Computed values

Q: What does DFT (PBEsol) give for WC-type niobium nitride (P-6m2) (remark: without LO-TO splitting)?
A: The top zone-centre optical mode is 547 cm^-1.

Q: What does r2SCAN+D4 give for NaCl-type sodium bromide (biaxially strained by +4.5% in the (001) plane) (remark: doubtful; without LO-TO splitting)?
A: The top zone-centre optical mode is 169 cm^-1.
Measurements on NaBr (Fm-3m) find a highest zone-centre phonon of 135 cm⁻¹ (film, far-infrared transmission).